Computed values

compound & space group & method & result & measured \\
\hline
tetragonal Rb2KAuO & P4/mmm & MACE-MPA-0 (machine-learned potential) & GH 9.95 GPa; Young's modulus (Voigt–Reuss–Hill average) 24.52 GPa; highest zone-center phonon frequency of the computed cell 203.1 cm-1; νH 0.232; polycrystalline longitudinal sound velocity 2.572 km s⁻¹; speed of sound (shear waves, polycrystal) 1.519 km s⁻¹ & - \\
orthorhombic Sn3SiGe2C2 & Cmm2 & PET-OMat-S (machine-learned potential) & GH 16.61 GPa; Young's modulus (Voigt–Reuss–Hill average) 46.26 GPa; highest zone-center phonon frequency of the computed cell 664.6 cm-1; νH 0.392; empirical-model Hv 2.509 GPa; polycrystalline longitudinal sound velocity 4.088 km s⁻¹ & - \\
Hg2Zn3TeS2Se2 & Pm & Stillinger-Weber (force field) & GH 23.40 GPa; Young's modulus (Voigt–Reuss–Hill average) 62.75 GPa; highest zone-center phonon frequency of the computed cell 421.8 cm-1; excess enthalpy over a mechanical mixture of R3m Hg2Zn3S3Se2 and R3m Hg2Zn3Te3Se2 15.09 meV per atom & - \\
SrCaPt6O8 & Pm-3 & MACE-MPA-0 (machine-learned potential) & GH 59.34 GPa; Young's modulus (Voigt–Reuss–Hill average) 160.6 GPa; highest zone-center phonon frequency of the computed cell 519.9 cm-1; excess enthalpy over a mechanical mixture of Pm-3n CaPt3O4 and Pm-3n SrPt3O4 -5.456 meV per atom; νH 0.353; polycrystalline longitudinal sound velocity 4.733 km s⁻¹ & - \\
Mg2ZnCdW4O16 & C2 & MACE-MPA-0 (machine-learned potential) & GH 51.99 GPa; Young's modulus (Voigt–Reuss–Hill average) 136.5 GPa; highest zone-center phonon frequency of the computed cell 851.8 cm-1; excess enthalpy over a mechanical mixture of P2 MgZnW2O8 and P2 MgCdW2O8 4.709 meV per atom; νH 0.313; polycrystalline longitudinal sound velocity 5.218 km s⁻¹ & - \\
Mo2Co2Ni & I4/mmm & PET-OMat-S (machine-learned potential) & GH 60.14 GPa; Young's modulus (Voigt–Reuss–Hill average) 165.5 GPa; C11 367.6 GPa; C12 126.9 GPa; C13 179.3 GPa; C33 296.9 GPa & - \\
orthorhombic CuAgIn2S4 & Ama2 & SevenNet-0+D3(BJ) (machine-learned potential) & GH 11.38 GPa; Young's modulus (Voigt–Reuss–Hill average) 32.04 GPa; highest zone-center phonon frequency of the computed cell 328.2 cm-1; excess enthalpy over a mechanical mixture of Ama2 AgInS2 and Ama2 CuInS2 7.571 meV per atom; νH 0.408; polycrystalline longitudinal sound velocity 3.875 km s⁻¹ & - \\
trigonal MgCdZn2O4 & P3m1 & MACE-MPA-0 (machine-learned potential) & GH 32.36 GPa; Young's modulus (Voigt–Reuss–Hill average) 88.44 GPa; C11 152.7 GPa; C12 85.28 GPa; C13 84.35 GPa; C33 182.2 GPa & - \\
zinc-blende HgSe & F-43m & PET-OMat-S (machine-learned potential) & GH 14.75 GPa; Young's modulus (Voigt–Reuss–Hill average) 39.34 GPa; C11 50.12 GPa; C12 34.05 GPa; C44 22.14 GPa; νH 0.334 & shear modulus = 14.8 GPa (isotropic average of measured elastic constants), C11 = 61 GPa (300 K), C12 = 43.1 GPa (single crystal, 298 K), C44 = 22 GPa (single crystal, 298 K), Poisson's ratio = 0.361 (isotropic average of measured elastic constants) \\
Zn3Si2GeN6 & P31m & DFT-PBE & GH 85.26 GPa; Young's modulus (Voigt–Reuss–Hill average) 216.8 GPa; C11 276.9 GPa; C12 108.5 GPa; C13 76.42 GPa; C33 346.0 GPa & - \\
monoclinic Ge2SiP3 & Cm & SevenNet-l3i5+D3(BJ) (machine-learned potential) & GH 19.20 GPa; Young's modulus (Voigt–Reuss–Hill average) 46.54 GPa & - \\
rhombohedral Y2InAlO6 & R3 & SevenNet-0 (machine-learned potential) & GH 61.52 GPa; Young's modulus (Voigt–Reuss–Hill average) 158.9 GPa; C11 265.0 GPa; C12 135.2 GPa; C13 74.78 GPa; C33 138.2 GPa & - \\